Task: estimate the DFT-PBEsol result for SrPtGa in P63/mmc.
Answer: lowest optical phonon at the zone centre (negative if imaginary) 52.93 cm⁻¹, resistivity from phonons at 300 K (in the basal plane) 15.25 μΩ cm, resistivity from phonons at 300 K (along c) 32.80 μΩ cm, electron-phonon coupling constant λ 0.461 and electrons' mean free path at 300 K 7.093 nm

As measured, BaAgP (P63/mmc) has a volume of 25.76 Å³/atom (diffraction).
Q: What does SCAN give for BaAgP in P-6m2?
A: The volume is 26.0 Å³ per atom.